We ran r2SCAN on neutral aluminum on the calcium site (Al_Ca) in Al4Ga3MgCa2 (space group P-4m2) (periodic cell with 30 atoms) and found that its density of states within about 0.4 eV of the Fermi level is 0.277 states/eV per atom. When Li2Rb2SiO4 (P-1) is measured, a = 5.47 Å (powder, Guinier-Simon X-ray diffraction, on the paper's own axes). When Li2Rb2SiO4 (space group P-1) is calculated with r2SCAN, the lattice constant a is 5.459 Å, the lattice constant b is 5.637 Å, the lattice constant c is 8.664 Å, the density is 3.601 g/cm³, the mean distance to the nearest neighbour is 1.964 Å and the mean distance from Rb to its 5 nearest neighbours is 2.941 Å. When Ag2BaGeS4 (I-42m) is measured, the volume is 23.36 Å³/atom (diffraction). When Ag2BaGeS4 (space group I222) is calculated with PBEsol, the volume is 23 Å³ per atom. When a neutral barium vacancy (V_Ba) (site 2 of 2) in PdBaTe (space group P-6m2) (pure-element reservoirs, 36-atom supercell) is calculated with r²SCAN+SOC (remark: doubtful: it includes the strain energy of another functional's geometry), the defect formation energy is 3.8 eV.